hybrid DFT (HSE06) run on Ruddlesden-Popper Ba2ZrO4 in I4/mmm, Sr substituting for Zr, 1 in 5 finished: computed width of the largest electronic gap close to EF = 3.700 eV, computed energy gap between occupied and unoccupied states = 0.046 eV, total spin moment ms of the cell = 2 Bohr magnetons, maximum local spin moment = 0.405 Bohr magnetons
evGW@r2SCAN run on mullite-type Bi2Al4O9 finished: computed width of the largest electronic gap close to EF = 5.001 eV, computed energy gap between occupied and unoccupied states = 5.001 eV
hybrid DFT (HSE06) run on Zn3In2Ge3N8 in Pm, neutral N vacancy (site 6 of 8), 32-atom cell (remark: doubtful) finished: computed width of the largest electronic gap close to EF = 1.349 eV
AK13 run on Te4O9 in R-3, W(Te) (6-fold site), 1 out of 8 finished: computed width of the largest electronic gap close to EF = 2.771 eV, computed energy gap between occupied and unoccupied states = 2.771 eV
EV93 run on Li2CoSnS4 in Pc finished: computed width of the largest electronic gap close to EF = 1.107 eV, computed energy gap between occupied and unoccupied states = 1.107 eV [lab value: band gap = 2.42 eV (monoclinic)]
hybrid DFT (HSE06) run on RbH3O2 in Cc finished: computed width of the largest electronic gap close to EF = 5.962 eV, computed energy gap between occupied and unoccupied states = 5.962 eV
hybrid DFT (HSE06) run on ordered Si0.5Ge0.25Sn0.25 in P1, Ge(Si)^{0} (next to 3 Ge and 1 Sn), simulation box of 32 atoms finished: computed width of the largest electronic gap close to EF = 0.321 eV, computed energy gap between occupied and unoccupied states = 0.321 eV
DFT-LDA run on MgCd2S3 in Immm, Br(S) (site 2 of 2), 1 out of 15 finished: computed width of the largest electronic gap close to EF = 0.544 eV, computed energy gap between occupied and unoccupied states = 0.000 eV
HSE06+D3(BJ) run on Bi2Ge3O9 in P63/m finished: computed width of the largest electronic gap close to EF = 4.527 eV, computed energy gap between occupied and unoccupied states = 4.527 eV
DFT (r2SCAN) run on Cd3Hg3S4Se2 in P3m1, Vac(S)^{0} (site 1 of 4), simulation box of 36 atoms (remark: doubtful) finished: computed width of the largest electronic gap close to EF = 0.526 eV
hybrid DFT (HSE06) run on Bi2O2Te in I4/mmm finished: computed width of the largest electronic gap close to EF = 0.289 eV, computed energy gap between occupied and unoccupied states = 0.289 eV
PBEsol+U run on CuPN2 in I-42d, Mo(P), 25% Mo substitution finished: computed width of the largest electronic gap close to EF = 0.543 eV, computed energy gap between occupied and unoccupied states = 0.000 eV
r2SCANh run on K2Cu3Ge5O14 in P-1, Vac(O)^{0} (site 6 of 7), simulation box of 48 atoms finished: computed width of the largest electronic gap close to EF = 1.726 eV, computed energy gap between occupied and unoccupied states = 1.726 eV, total spin moment ms of the cell = 6 Bohr magnetons, maximum local spin moment = 0.736 Bohr magnetons
hybrid DFT (HSE06) run on GeBi2Te4 in R-3m, Mg substituting for Bi, 1 in 8 finished: computed width of the largest electronic gap close to EF = 1.140 eV, computed energy gap between occupied and unoccupied states = 0.000 eV [lab value: undoped GeBi2Te4 (R-3m): band gap = 0.2 eV (0 K)]
hybrid DFT (HSE06) run on LiSeAsS in Cm finished: computed width of the largest electronic gap close to EF = 0.915 eV, computed energy gap between occupied and unoccupied states = 0.915 eV
hybrid DFT (HSE06) run on Y2ScIn3Se6 in C2/m finished: computed width of the largest electronic gap close to EF = 1.010 eV, computed energy gap between occupied and unoccupied states = 1.010 eV
hybrid DFT (HSE06) run on KC2N2I in C2/m finished: computed width of the largest electronic gap close to EF = 5.723 eV, computed energy gap between occupied and unoccupied states = 5.723 eV
DFT (PBEsol) run on AgH3NBr in P21/m finished: computed width of the largest electronic gap close to EF = 2.422 eV, computed energy gap between occupied and unoccupied states = 2.422 eV
r2SCANh run on CrVO4-type PVO4 in Cmcm, Si(P), 1 out of 6 (remark: not the ground state) finished: computed width of the largest electronic gap close to EF = 0.972 eV, computed energy gap between occupied and unoccupied states = 0.500 eV, total spin moment ms of the cell = 11 Bohr magnetons, maximum local spin moment = 1.881 Bohr magnetons
DD-RSH-CAM run on Mg3MnO4 in Cmmm finished: computed width of the largest electronic gap close to EF = 5.968 eV, computed energy gap between occupied and unoccupied states = 5.968 eV, maximum local spin moment = 4.509 Bohr magnetons
hybrid DFT (HSE06) run on orthorhombic CaSnO3 finished: computed width of the largest electronic gap close to EF = 4.186 eV, computed energy gap between occupied and unoccupied states = 4.186 eV [lab value: band gap = 4.4 eV (orthorhombic perovskite)]
revTPSS run on AgAlO2 in Pna21, In substituting for Al, 1 in 8 finished: computed width of the largest electronic gap close to EF = 0.503 eV, computed energy gap between occupied and unoccupied states = 0.503 eV [lab value: undoped AgAlO2 (Pna21): band gap = 2.83 eV]
CAM-B3LYP run on MgAl2O4 in Cmcm finished: computed width of the largest electronic gap close to EF = 10.70 eV, computed energy gap between occupied and unoccupied states = 10.70 eV
DFT (PBEsol) run on trigonal silver fulminate (AgNCO) in R-3, As substituting for C, 1 in 6 finished: computed width of the largest electronic gap close to EF = 0.723 eV, computed energy gap between occupied and unoccupied states = 0.723 eV
hybrid DFT (HSE06) run on Y2MnZrS6 in R3 finished: computed width of the largest electronic gap close to EF = 2.557 eV, computed energy gap between occupied and unoccupied states = 2.557 eV, maximum local spin moment = 4.499 Bohr magnetons
hybrid DFT (HSE06) run on MgPbSnSe3 in P3m1, Vac(Se)^{0} (next to 3 Pb and 3 Sn), simulation box of 54 atoms finished: computed width of the largest electronic gap close to EF = 0.938 eV, computed energy gap between occupied and unoccupied states = 0.938 eV
r2SCAN+D3(BJ)-ATM run on GaAlBN3 in Cmc21 finished: computed width of the largest electronic gap close to EF = 4.144 eV, computed energy gap between occupied and unoccupied states = 4.144 eV
DFT (r2SCAN) run on SiTeI in C2/m, Se substituting for Te, 16.7% Se finished: computed width of the largest electronic gap close to EF = 1.383 eV, computed energy gap between occupied and unoccupied states = 1.383 eV
PBE0 run on La3Mn2Sb3O14 in R-3m finished: computed width of the largest electronic gap close to EF = 3.065 eV, computed energy gap between occupied and unoccupied states = 3.065 eV, maximum local spin moment = 4.450 Bohr magnetons
DFT (r2SCAN) run on ordered WS1.4Se0.6, N(S) (site 3 of 7) in a sheet, 1 out of 14 finished: computed width of the largest electronic gap close to EF = 0.945 eV, computed energy gap between occupied and unoccupied states = 0.000 eV
hybrid DFT (HSE06) run on Sr3Sc2O5Te in P4/mmm, P substituting for O (4-fold site), 10% P finished: computed width of the largest electronic gap close to EF = 1.693 eV, computed energy gap between occupied and unoccupied states = 0.000 eV, total spin moment ms of the cell = 1 Bohr magnetons, maximum local spin moment = 0.445 Bohr magnetons
DFT (PBEsol) run on AgAlSe2 in P3m1, Ge(Al), 11.1% Ge substitution finished: computed width of the largest electronic gap close to EF = 0.428 eV, computed energy gap between occupied and unoccupied states = 0.000 eV [lab value: undoped AgAlSe2 (I-42d): band gap = 2.55 eV]